Calculated properties

Task: estimate the DFT (PBEsol) result for monoclinic Na2CdGeSe3S (No. 8).
Answer: mean bond length at the Se site for 2-fold coordination 2.533 Å and mean bond length at the S site for 2-fold coordination 2.399 Å

Q: What does vdW-DF-cx give for cubic Rb2KIrO6 (No. 225)?
A: The formation energy is -1.28 eV per atom.

Task: estimate the PET-MAD-S 1.6 (machine-learned potential) result for orthorhombic Ga4N2PAs (No. 25).
Answer: formation energy -0.28 eV per atom

Q: What does hybrid DFT (HSE06) give for monoclinic NaAlSe2 (No. 15) (-0.8% (001) biaxial strain)?
A: The lowest zone-centre optic mode frequency (negative when imaginary) is 59.46 1/cm.

Q: What does r²SCAN0 give for Mg2Zn2S3Te (P3m1) (at 4 GPa)?
A: The V/N is 21.9 A^3/atom.

Task: estimate the DFT (LDA) result for hexagonal elemental rhodium (No. 194).
Answer: V/N 13.3 A^3/atom
When Rh (Fm-3m) is measured, the volume is 13.75 Å³/atom (diffraction).

Q: What does PET-MAD-S 1.6 (machine-learned potential) give for Ti2Sn3C5 (P3m1)?
A: The lowest zone-centre optic mode frequency (negative when imaginary) is 77.35 1/cm, the lattice thermal conductivity at room temperature, averaged over x, y and z is 45.96 W m-1 K-1, the κL (⊥ c, 300 K) is 58.12 W m-1 K-1, the lattice thermal conductivity κL along c at room temperature is 21.65 W m-1 K-1 and the κl,avg (300 K, no isotope scattering) is 55.26 W m-1 K-1.

Q: What does DD-RSH-CAM give for rhombohedral palladium(IV) oxide (No. 166)?
A: The calculated energy gap is 3.30 eV.

Task: estimate the PET-OMat-S (machine-learned potential) result for In6P2AsSb3 (P3m1).
Answer: formation energy -0.12 eV per atom

Task: estimate the DFT (r2SCAN) result for ZnAl2O4 spinel (Fd-3m) (-1% biaxial strain in the (001) plane).
Answer: strain energy Es 1.884 meV atom⁻¹ and direction-averaged in-plane stress σip (positive for tension) -3.029 GPa

Q: What does DFT (PBEsol) give for MoPAs (Cmc21) (-2.25% biaxial strain in the (001) plane, other dimensions held)?
A: The lowest zone-centre optic mode frequency (negative when imaginary) is 152.0 1/cm.

Q: What does optB88-vdW give for orthorhombic Na2InGaH4 (No. 38) (+2.4% axial strain in the [001] direction)?
A: The V/N is 16.5 A^3/atom.

Task: estimate the hybrid DFT (HSE06) result for trigonal InAl5As3P3 (No. 156).
Answer: calculated minimum direct band gap 2.046 eV and mh* (harmonic average over directions) 0.314 mₑ

Q: What does DFT (PBEsol) give for tetragonal strontium acetylide (+1.2% (110) biaxial strain) (remark: without LO-TO splitting)?
A: The maximum zone-center phonon frequency (no LO-TO splitting) is 1855 1/cm.
Experiment gives unstrained SrC2 (I4/mmm) a highest zone-centre phonon of 1852 cm⁻¹ (Raman).

Task: estimate the PET-OMat-S (machine-learned potential) result for cubic LiAg2Si (No. 225).
Answer: V/N 15.5 A^3/atom

Q: What does PBE0+SOC give for CaMgS2O8 (R-3)?
A: The calculated energy gap is 8.97 eV.